Computed values

PdNi2Sn4 [R-3m], at 8 GPa / MACE-MPA-0 (machine-learned potential) / min. optical phonon freq. at Γ (imag. as negative) 86.02 cm-1
Li2PtSb [F-43m] / WC / near-Fermi-level density of states (DOS, window half-width ≈ 0.2 eV) 0.306 states/eV per atom / average Fermi velocity 8.199 10⁵ m/s
Zr2AlC [R-3m], constrained to the Zr2GaC lattice / GGA-PBEsol / near-Fermi-level density of states (DOS, window half-width ≈ 0.2 eV) 0.380 states/eV per atom / average Fermi velocity 4.538 10⁵ m/s / directionally averaged bare plasma frequency 3.928 eV / Drude plasma frequency for light polarized in the basal plane 4.503 eV / Drude plasma energy ħω_p along the c axis 2.394 eV / direction-averaged ρλ 17.30 10⁻¹⁶ Ω m²
Cd2TeSe [P-4m2] / LDA / average volume per atom 30 Å^3/atom
Bi2Se3 [P21/m], biaxially strained by -3% in the (100) plane / HSE / calculated minimum direct band gap 1.580 eV / E_strain 10.46 meV atom⁻¹ / average in-plane stress (σ_xx + σ_yy)/2 (tensile > 0) -1.708 GPa; vs observed: unstrained Bi2Se3 (tetradymite type, R-3m): band gap = 0.28 eV
Sn2Si2CGe3 [Amm2], -4.5% strain applied along the [001] axis / r²SCAN / a-axis lattice constant 3.920 angstrom / b 8.034 angstrom / lattice parameter c 10.76 angstrom / density 5.132 g cm⁻³ / mean NN distance 2.277 angstrom / shortest bond length from Ge to its first coordination sphere 2.337 angstrom
In4Bi [P-3m1] / WC / near-Fermi-level density of states (DOS, window half-width ≈ 0.2 eV) 0.437 states/eV per atom
ScIrSi3 [I4mm], constrained to the YIrSi3 lattice / HSE / min. optical phonon freq. at Γ (imag. as negative) 58.41 cm-1
Ti2ZnN [R-3m] / GGA-PBEsol / Debye temperature from elastic constants 522.0 K
NiSi [P213], constrained to the NiGe lattice / PET-OMAD-S (machine-learned potential) (remark: without LO-TO splitting) / highest phonon wavenumber at q = 0 (without LO–TO splitting) 300 cm-1; vs observed: NiSi (Pnma): highest zone-centre phonon = 398 cm⁻¹ (film, Raman scattering at room temperature)
tetragonal zircon BiVO4, ε_biax = +2.25% in the (001) plane, all other strains zero / HISS / calculated band gap 4.7 eV
BaNiZn [P63/mmc] / r2SCAN+rVV10 / near-Fermi-level density of states (DOS, window half-width ≈ 0.2 eV) 0.488 states/eV per atom
Zr2PdIn [P4/mmm] / HSE / calculated band gap 0.0 eV
γ′-Ni4N / SevenNet-l3i5 (machine-learned potential) (remark: without LO-TO splitting) / highest phonon wavenumber at q = 0 (without LO–TO splitting) 512 cm-1
LiScTe2 [P-3m1] / DD-RSH-CAM / calculated band gap 1.4 eV
InPSSe3 [P1] / PET-OMAD-S (machine-learned potential) (remark: without LO-TO splitting) / highest phonon wavenumber at q = 0 (without LO–TO splitting) 506 cm-1
Zr4Si3GeTe2Se2 [Fmm2] / GGA-PBEsol / bulk modulus K 93 GPa
Ti3VAl2C2 [P3m1] / OFR2 / average volume per atom 13 Å^3/atom
VAu [P4/nmm], P = 16 GPa / rSCAN / total magnetic moment per atom 0.4 μ_B/atom
BaZnSi [P-6m2] / r2SCAN+D3(BJ) / formation energy -0.5 eV atom⁻¹
GdScO3 [Pnma] / SevenNet-l3i5 (machine-learned potential) / average volume per atom 13 Å^3/atom; vs observed: volume = 12.47 Å³/atom (diffraction)
AgCuHgSnTe4 [I-4], at 2 GPa / r²SCAN / volume strain ε_V -3.930 %
Rh2PtCu3 [Pm] / SOGGA / average volume per atom 13 Å^3/atom
CdI2-type SiS2, +1.5% strain applied along the [11-20] axis / PET-OMAD-S+D3(BJ) (machine-learned potential) / min. optical phonon freq. at Γ (imag. as negative) 252.0 cm-1